Computed values

DFT (PBEsol) run on Al1 Ni1 Rh1 Ti1 [F-43m, No. 216] finished: volume per atom = 13.2 Å3/atom
DFT (PBEsol) run on TaNb2CN2 [Cm] finished: volume per atom = 10.8 Å3/atom
DFT (r2SCAN) run on Ba2HgTe2F2 [P-4m2] finished: volume per atom = 28.4 Å3/atom
SevenNet-0 (machine-learned potential) run on Bi1 In1 O6 Sb1 Sc1 [R3, No. 146], pressurized to 4 GPa finished: volume per atom = 13.8 Å3/atom
DFT (r2SCAN) run on Ru1 Si1 Y2 [P4/mmm, No. 123] finished: volume per atom = 20.7 Å3/atom
DFT (PBEsol) run on Ag2 Au1 Cu2 [Cm, No. 8] finished: volume per atom = 14.7 Å3/atom
PET-MAD-S 1.6 (machine-learned potential) run on LaScOs [P4/nmm] (remark: doubtful: it relaxed to a cell whose proportions differ from the given one's by over 8%) finished: volume per atom = 22.9 Å3/atom
DFT (r2SCAN) run on Pb2SSe [I41/amd], at 3 GPa finished: volume per atom = 26.7 Å3/atom
vdW-DF2 run on Mo2 Si4 Ta1 Ti1 [Pmm2, No. 25] finished: volume per atom = 16.3 Å3/atom
PET-OMat-S (machine-learned potential) run on FeAuNi [I4mm] finished: volume per atom = 13.6 Å3/atom
DFT (PBEsol) run on Cu2 In1 O4 Y1 [P-6m2, No. 187], superlattice period 2 + 2 finished: volume per atom = 14.4 Å3/atom
DFT (PBEsol) run on ordered AlAs0.2Sb0.8 [R3m, No. 160], (0001) plane strained biaxially by -0.8% finished: volume per atom = 27.7 Å3/atom
MS0 run on LaYO3 [P-6m2] finished: volume per atom = 20.5 Å3/atom
DFT (r2SCAN) run on Ge1 La2 Rh3 [R-3m, No. 166] finished: volume per atom = 19.0 Å3/atom
SevenNet-0 (machine-learned potential) run on Ag1 F6 Ga1 Sn1 [P312, No. 149] finished: volume per atom = 15.9 Å3/atom
DFT (r2SCAN) run on rock-salt TiC [Fm-3m, No. 225] finished: volume per atom = 10.1 Å3/atom; vs measured: volume = 10.13 Å³/atom (diffraction)